Simulation summary

| Formula | Space group | Case | experiment | Functional | Remark | Result |
|---|---|---|---|---|---|---|
| TiVS3 | P21/m | - | - | HSE06 | - | calculated Eg 0.00 eV |
| IrCuB | Fdd2 | - | a = 8.728, b = 9.963, c = 6.483 Å (diffraction, on the paper's own axes) | r2SCAN | - | length of lattice vector a 8.680 angstrom; unit cell dimension b 9.940 angstrom; unit-cell edge length c 6.505 angstrom; density 12.62 g/cm^3; mean NN distance 2.104 angstrom; separation of the closest pair of atoms 2.051 angstrom |
| BaGeAs2 | I-42d | (110) surface, 7.9 Å film | - | r2SCAN+D3(BJ)-ATM | - | specific surface energy 0.53 J/m² |
| AuInSn | F-43m, No. 216 | - | - | PBEsol | doubtful | DOS within ~0.4 eV of EF 0.381 states/eV per atom |